We ran DFT-r2SCAN on SrSb (P63/mmc) and found that its volumetric mass density is 4.65 g cm⁻³, its energy above the lowest-energy combination of other phases is 20 meV atom⁻¹, its crystal binding energy relative to isolated atoms is 3.32 eV per atom and its density of states at the Fermi level is 0.25 per eV per atom.
When Fe5O8 (#216) is calculated with r²SCAN+U, the magnetization M is 1.1 μB per atom.
We ran DFT-r2SCAN on potassium trithiostannate (K2SnS3) (#36) and found that its magnetization M is 0.0 μB per atom.
When Na2FeN2 (#72) is calculated with DFT-r2SCAN, the volumetric mass density is 3.34 g cm⁻³, the energy above the lowest-energy combination of other phases is -2 meV atom⁻¹, the crystal binding energy relative to isolated atoms is 3.45 eV per atom and the density of states at the Fermi level is 0.09 per eV per atom.
When K2Ti(BO3)2 (#166) is calculated with DFT-r2SCAN, the E_form is -2.7 eV per atom.
When La4Ce3O10Te2 (#139) is calculated with DFT-PBE, the E_form is -3.2 eV per atom.
We ran r²SCAN0 on CsLaCl4 (#36) and found that its magnetization M is 0.0 μB per atom.
When Ag3BiS3 (#161) is calculated with DFT-r2SCAN, the volume is 23 Å³ per atom.
When Rb2ScGaCl6 (#87) is calculated with r²SCAN+rVV10, the computed smallest valence-to-conduction band separation at the same k-point is 2.96 eV.
We ran r²SCAN+rVV10 on BaTaO2(OH)3 (P1) and found that its E_form is -2.3 eV per atom.
When manganese orthotitanate (Mn2TiO4) (#122) is calculated with r²SCAN+U, the volume is 14 Å³ per atom. Experimentally, Mn2TiO4 (Fd-3m) has a volume of 11.67 Å³/atom (diffraction).
We ran r²SCAN+rVV10 on SnCl2F2 (I4/mmm) and found that its volumetric mass density is 3.20 g cm⁻³ and its crystal binding energy relative to isolated atoms is 3.53 eV per atom.